Computed values

In4Ga2P3As3 (space group Cm, #8), [001] axis strained uniaxially by -2.25% by GGA-PBEsol -> elastic strain energy 3.791 meV per atom, stress along the uniaxial loading direction (positive for tension) -2.152 GPa
Mg2Cd3Zn3O8 (space group P3m1, #156) by DFT-LDA -> cell volume per atom 13.0 Å3/atom
Ge2Si (space group I4/mmm, #139) by WC -> density of states N(E) averaged over approximately EF ± 0.2 eV 0.431 states/eV per atom, average vF 11.92 10⁵ m/s
MgZnO2 (space group P-6m2, #187), ε_biax = -2.25% in the (10-10) plane by GGA-PBEsol -> hole conductivity effective mass (directional harmonic mean) 1.004 mₑ, elastic strain energy 6.336 meV per atom, direction-averaged in-plane stress σip (positive for tension) -3.982 GPa
MnFe4Co3 (space group Pm), -1% uniaxial strain along [001] by GGA-PBEsol -> magnetic moment per atom 2.15 μ_B/atom
Ti7CrN8 (space group P-3m1, #164) by GGA-PBEsol -> cell volume per atom 9.4 Å3/atom
PdAu3 (space group I4/mmm, #139), [001] axis strained uniaxially by -0.75% by EAM (force field) -> elastic strain energy 0.146 meV per atom, stress along the uniaxial loading direction (positive for tension) -0.374 GPa
TiO2(B) (space group C2/m), -3% biaxial strain in the (001) plane by GGA-PBEsol -> lattice parameter along the a axis 11.81 Å, b lattice parameter 3.622 Å, c-axis lattice parameter 6.708 Å, calculated density 3.853 g/cc, mean nearest-neighbour (NN) spacing 1.829 Å, shortest Ti–neighbor distance in the first coordination shell 1.765 Å [experiment: TiO2 (C2/m): a = 12.197, b = 3.754, c = 6.535 Å (on the paper's own axes); unstrained TiO2 (TiO2(B), monoclinic, C2/m): density = 3.73 g/cm³]